{"formula": "chalcopyrite silver gallium telluride", "xc": "PET-OMAD-S (machine-learned potential)", "K_0 [GPa]": 46, "measured": "bulk modulus 41.21 GPa (powder)"}
{"formula": "SbAuPdSn", "sg": "P3m1", "xc": "PBEsol", "K_0 [GPa]": 105}
{"formula": "boron nitride", "sg": "F-43m", "case": "(001) plane strained biaxially by +3%, remaining dimensions unchanged", "xc": "GW (G0W0 from PBE)", "calculated VBM–CBM gap [eV]": 5.45, "measured": "unstrained BN (cubic, F-43m): band gap 6.4 eV"}
{"formula": "rock-salt calcium sulfide", "sg": "Fm-3m", "xc": "LDA", "calculated lowest direct band-gap energy E_dir [eV]": 2.880, "measured": "smallest direct gap 5.34 eV (NaCl structure, 2 K, at X)"}